Computed values

ordered HgS0.25Se0.25Te0.5 (R-3m), at 1.5 GPa by GGA-PBEsol (remark: without LO-TO splitting) => ω_max(Γ) 176 1/cm
monoclinic wolframite-type cupric tungstate (P2/c), (010) biaxial strain, ε = +1% by GGA-PBEsol (remark: not the ground state; without LO-TO splitting) => ω_max(Γ) 870 1/cm [measured: unstrained CuWO4 (P-1): highest zone-centre phonon 906 cm⁻¹ (single crystal, Raman scattering)]
SiC (P3m1), +3% biaxial strain in the (11-20) plane by GFN1-xTB (tight binding) (remark: without LO-TO splitting) => ω_max(Γ) 705 1/cm [measured: unstrained SiC (3C (zinc blende), F-43m): highest zone-centre phonon 797.5 cm⁻¹ (292 K, FTIR reflectance)]
MnGeN2 (manganese germanium nitride) (P6_3/mmc) by GGA-PBEsol (remark: without LO-TO splitting) => ω_max(Γ) 692 1/cm
BiNbO4 (bismuth orthoniobate) (C2/c), (001) biaxial strain, ε = +1% by LC-ωPBE (remark: without LO-TO splitting) => ω_max(Γ) 803 1/cm [measured: unstrained BiNbO4 (Pnna): highest zone-centre phonon 894 cm⁻¹ (powder, Raman scattering at room temperature)]
AlAuPd2 (P4/mmm) by HSE06 (remark: without LO-TO splitting) => ω_max(Γ) 317 1/cm
GaCdCaSr (F-43m) by HSEsol (remark: without LO-TO splitting) => ω_max(Γ) 161 1/cm
LaRhAs (I41md), -2.25% biaxial strain in the (001) plane by HSE06 (remark: without LO-TO splitting) => ω_max(Γ) 254 1/cm
Na2Se5 (C2/m) by r²SCAN (remark: without LO-TO splitting) => ω_max(Γ) 260 1/cm
ZnIn2Te4 (zinc indium telluride) (P-42m) by r²SCAN (remark: without LO-TO splitting) => ω_max(Γ) 180 1/cm [measured: ZnIn2Te4 (I-4): highest zone-centre phonon 171 cm⁻¹ (far-infrared reflectivity)]
Ca2LaTaO6 (R-3), on the lattice of Sr2LaTaO6 by GGA-PBEsol (remark: without LO-TO splitting) => ω_max(Γ) 712 1/cm
β-diarsenic tritelluride, (0001) biaxial strain, ε = +1.6% by PET-OMAD-S+D3(BJ) (machine-learned potential) (remark: without LO-TO splitting) => ω_max(Γ) 187 1/cm [measured: unstrained As2Te3 (R-3m): highest zone-centre phonon 198.3 cm⁻¹ (powder, 295 K, Raman scattering)]